DFT results

cubic ZrO2 in Fm-3m by SCAN → calculated smallest direct gap 4.266 eV [measured: ZrO2 (monoclinic, P21/c): smallest direct gap = 5.3 eV (electron energy loss spectroscopy)]
orthorhombic strontium magnesium fluoride SrMgF4 in No. 31 by DFT-PBE → calculated smallest direct gap 6.054 eV
Cd3ZnSe4 in P21 by HSE06@PBE → calculated smallest direct gap 1.541 eV
thortveitite-type In2Ge2O7 in C2/m, +1% uniaxial strain along [001] by HSE06@PBE → calculated smallest direct gap 3.742 eV [measured: unstrained In2Ge2O7 (C2/m): band gap = 4.43 eV]
cubic lead titanium oxide PbTiO3 in No. 221, at the lattice parameters of PbSnO3 by GW (G0W0 from PBE) → calculated smallest direct gap 2.844 eV
ZrNCl, sheet by GLLB-SC → calculated smallest direct gap 3.712 eV
CdZnW2O8 in P2, +1.5% biaxial strain in the (010) plane by DFT-PBEsol → calculated smallest direct gap 2.930 eV
cubic cesium zirconium chloride Cs2ZrCl6 in No. 225 by DFT-PBEsol → calculated smallest direct gap 3.663 eV [measured: Cs2ZrCl6 (Fm-3m): optical gap = 4.77 eV (nanostructure, UV-visible absorption onset)]